First-principles data

When ZrTa2N3 (P-3m1) is calculated with PET-OMat-S (machine-learned potential), the volume is 11.2 Å3/atom. As measured, HfN (Fm-3m) has a volume of 11.53 Å³/atom (diffraction). We ran GGA-PBEsol on WC-type HfN and found that its volume is 11.6 Å3/atom. We ran r²SCAN on InCuO (Cmme) and found that its volume is 17.8 Å3/atom. We ran PET-MAD-S 1.6 (machine-learned potential) on ordered MgS₀.₇₅Te₀.₂₅ (Pm, monoclinic) (+1.5% uniaxial strain along [010]) and found that its volume is 25.2 Å3/atom. We ran EAM (force field) on CoPt₂Ni (Pmmm, orthorhombic) (+1.5% biaxial strain in the (100) plane) and found that its volume is 12.9 Å3/atom. When ordered Ga₁.₅Al₀.₅O₃ (Cm, monoclinic) (+2% uniaxial strain along [010]) is calculated with GFN1-xTB (tight binding), the volume is 11.2 Å3/atom. As measured, unstrained InN (P63mc) has a volume of 15.39 Å³/atom (diffraction). When wurtzite InN (P6₃mc, hexagonal) (-0.5% uniaxial strain along [0001]) is calculated with AM05, the volume is 15.5 Å3/atom. When Ca₂HfSnO₆ (P4/mmm, tetragonal) is calculated with MACE-MPA-0 (machine-learned potential), the volume is 13.6 Å3/atom. Experiment gives unstrained KMgH3 (Pm-3m) a volume of 13.04 Å³/atom (diffraction). When perovskite KMgH₃ (-0.75% biaxial strain in the (001) plane) is calculated with SevenNet-l3i5 (machine-learned potential), the volume is 12.9 Å3/atom. When NbTaV₂O₈ (Pm, monoclinic) (+0.5% biaxial strain in the (001) plane) is calculated with MACE-MPA-0 (machine-learned potential), the volume is 11.7 Å3/atom. We ran GGA-PBE on GaAlN2 (Cm) (+2% biaxial strain in the (001) plane) and found that its volume is 11.5 Å3/atom. When InCu₃O₂ (R3̄m, rhombohedral) (+2.4% biaxial strain in the (0001) plane) is calculated with CHGNet 0.3.0 (machine-learned potential), the volume is 15.2 Å3/atom.